Computed values

r2SCAN+rVV10 run on thallium nickel telluride (TlNi2Te2) (I4/mmm) finished: volume = 22.6 Å³/atom
r2SCAN+rVV10 run on YAl2AsSe6 (P1) finished: crystal density = 4.32 g/cc, cohesive energy (E_coh) = 4.15 eV per atom
r2SCAN+rVV10, from the Fermi surface run on YRuB2 (Pnma) finished: directionally averaged Drude plasma energy = 2.15 eV
r2SCAN run on zincblende beryllium selenide finished: crystal density = 4.25 g/cc, E_compound − E_competing phases = -939 meV atom⁻¹, cohesive energy (E_coh) = 4.10 eV per atom; vs experiment: density 4.315 g/cm³ (sphalerite), cohesive energy 725 kJ/mol (heats of formation)
r2SCAN run on Li2AuPS4 (C2) finished: electronic contribution to the dielectric constant from r2SCAN = 5.01
r2SCAN+rVV10 run on Sc3Be3SiAs (R3m) finished: volume = 15.6 Å³/atom
r2SCAN run on Sc2TlN (P63/mmc) finished: net magnetic moment μ = 0.00 Bohr magnetons per atom
r2SCAN run on FeIr5 intermetallic (P4/mmm) finished: net magnetic moment μ = 0.00 Bohr magnetons per atom
a learned potential, on a structure that the potential relaxed and DFT didn't run on Li3Pd3Ga2SnGe3 (Pbam) finished: MLIP-relaxed volume (no DFT relaxation) = 16.10 Å³/atom, MLFF formation energy E_form of the MLFF-optimised structure without DFT re-optimisation = -0.445 eV per atom, machine-learned force field energy above the hull of competing phases (MLFF-optimised geometry, not optimised by DFT) = 59 meV atom⁻¹
r2SCAN run on Rb4Ta3SbO12 (R-3m) finished: crystal density = 6.54 g/cc, E_compound − E_competing phases = 11 meV atom⁻¹, cohesive energy (E_coh) = 5.74 eV per atom
r2SCAN run on sodium lithium silicide (NaLi2Si) (R-3m) finished: crystal density = 1.26 g/cc, cohesive energy (E_coh) = 2.27 eV per atom, N(E_F) = 0.226 per eV per atom
PBEsol run on YRe2 intermetallic (Fd-3m) finished: logarithmically averaged phonon energy ħω_log = 12.5 meV, defect-free London length λ_L = 53 nm, ξ_0 (clean limit) = 46 nm, relative spread of the superconducting gap Δ_k across the Fermi surface = 49 %, λ⟨ω²⟩ = 186 meV²
perturbation theory for the dielectric response (r2SCAN) run on Ge(NH2)2 (Cmc21) finished: optical dielectric constant entering the Fröhlich polaron model = 5.54
isotropic Eliashberg theory in PBEsol run on scandium titanium nitride (ScTiN2) (I41/amd) finished: isotropic Eliashberg T_c = 3.3 K
r2SCAN+rVV10 run on germania (GeO2) (P41212) finished: volume = 14.0 Å³/atom; vs experiment: GeO2 (P42/mnm): volume 9.26 Å³/atom (diffraction)
r2SCAN run on YSc2Be2P2 (R-3m) finished: volume = 17.4 Å³/atom
PBEsol run on TbTl (Pm-3m) finished: resistivity of a square wire of width 8 nm at 300 K = 58.3 uOhm cm
r2SCAN run on dipotassium carbonate (K2CO3) (P21/c) finished: maximum zone-center phonon frequency without the nonanalytic correction = 1493 1/cm, wavenumber of the most intense Raman band in the 700–1400 cm⁻¹ region = 1073 1/cm, Raman efficiency of the most intense line between 700 and 1400 cm⁻¹ = 24.9 10⁻⁹ per cm and steradian, total Raman dS/dΩ (non-LO modes, 700–1400 cm⁻¹) = 25.2 10⁻⁹ per cm and steradian, area of the dominant Raman band in the 700–1400 cm⁻¹ window normalised to the whole-spectrum area = 24 %
r2SCAN run on L10 PtCd finished: solar-weighted absorptance of a planar surface = 35 %, −ε′/ε″ (633 nm) = 0.39, R(633 nm) = 60 %, luminous transmittance in daylight (10 nm film) = 31 %, reflectance contrast between polarisations at 633 nm = 13 points, intermediate principal plasma energy normalized to the largest = 0.82
r2SCAN run on Li2SrAl intermetallic (Fm-3m) finished: computed band-gap energy = 0.00 eV
r2SCAN+rVV10 with independent particles and HSE06's gap run on cesium nickel arsenide (Cs2NiAs2) (Cmcm) finished: high-frequency dielectric constant ε_∞ in the independent-particle approximation = 7.09, polarization-dependent absorption edge shift = 0.30 eV, theoretical maximum solar cell efficiency for a film 500 nm thick = 22.7 %, absorption coefficient at 589 nm = 5.57 per μm
r2SCAN run on Y2GeSi2 (Immm) finished: volume = 20.7 Å³/atom
r2SCAN run on Pt5P2 (C2/c) finished: computed band-gap energy = 0.00 eV
r2SCAN+D3 run on SbAsBr6 (R3) finished: formation enthalpy = -0.55 eV per atom
PBEsol run on AcCoPb2 intermetallic (Cmcm) finished: formation enthalpy = -0.20 eV per atom
r2SCAN run on scandium molybdenum carbide (ScMo2C3) (P63/mmc) finished: net magnetic moment μ = 0.00 Bohr magnetons per atom
G0W0 with spin-orbit coupling run on silver lead bismuth fluoride (AgPbBiF8) (I-4) finished: computed band-gap energy = 2.25 eV
r2SCAN run on Li2HF (P3m1) finished: formation enthalpy = -1.78 eV per atom
r2SCAN+rVV10 with independent particles and HSE06's gap, at long wavelengths run on barium tantalum sulfide (BaTa2S4) (Pmm2) finished: long-wavelength birefringence in the independent-particle approximation = 0.448, n(0) (IPA) = 3.26
PBEsol run on CdTaS2 (P63/mmc), wavelength: 633, thickness: 200 finished: lowest principal plasma energy = 3.22 eV, intermediate principal plasma energy normalized to the largest = 1, width of the transparency window above the lowest plasmon = 0.00 eV, R(633 nm) = 27 %, −ε′/ε″ (633 nm) = 0.00, L* = 64
r2SCAN+rVV10 run on thallium pyrovanadate (Tl4V2O7) (P-3m1) finished: crystal density = 7.45 g/cc, E_compound − E_competing phases = -22 meV atom⁻¹, cohesive energy (E_coh) = 4.90 eV per atom; vs experiment: Tl4V2O7 (phase not stated): density 8.21 g/cm³ (292 K)
HSE06 run on copper iron sulfide (CuFeS2) (I-42d) finished: net magnetic moment μ = 0.00 Bohr magnetons per atom